Sr6NbO8 in #139 by r2SCAN => lattice constant a 7.151 Å, lattice constant c 10.10 Å
ScPt9Sn2 in #123, substitutional In on the Sn site, on 1 of 4 sublattice sites by r2SCAN => lattice constant a 4.005 Å, lattice constant c 12.04 Å, mean distance from the doped site to its 12 nearest neighbours 2.844 Å, change in volume per atom -0.138 %
Hf4S2Se5Te in #6, substitutional Sb on the Se site (site 4 of 5), on 1 of 20 sublattice sites by r²SCAN+D3(BJ) => lattice constant a 6.487 Å, lattice constant b 3.738 Å, lattice constant c 12.58 Å, mean distance from the doped site to its 3 nearest neighbours 2.894 Å, change in volume per atom -0.288 %
Ca2NI in #194 by r2SCAN => lattice constant a 3.804 Å, lattice constant c 14.52 Å
SrPo in Fm-3m by HSE06 => lattice constant a 6.846 Å, density 6.141 g/cm³, mean distance to the nearest neighbour 3.423 Å, shortest distance between two atoms 3.423 Å [lab value: a = 6.796 Å (NaCl type, 298 K), density = 6.3 g/cm³ (halite type)]
CsGaSe2 in C2/c by HSE06 => lattice constant a 7.934 Å, lattice constant b 12.72 Å, lattice constant c 6.213 Å [lab value: a = 7.651, b = 12.552, c = 6.17 Å (295 K, powder X-ray diffraction, on the paper's own axes)]
Sr3ScCrO6 in #167, substitutional Ba on the Sr site, dopant: Ba, 8.33% by HSE06 (remark: not the ground state) => lattice constant a 9.734 Å, lattice constant c 10.92 Å, mean distance from the doped site to its 8 nearest neighbours 2.700 Å, change in volume per atom 1.205 %
KTlI2 in #166, substitutional Cd on the Tl site, on 1 of 7 sublattice sites by HSE06 => lattice constant a 5.024 Å, lattice constant c 24.63 Å, mean distance from the doped site to its 6 nearest neighbours 3.433 Å, change in volume per atom -1.249 %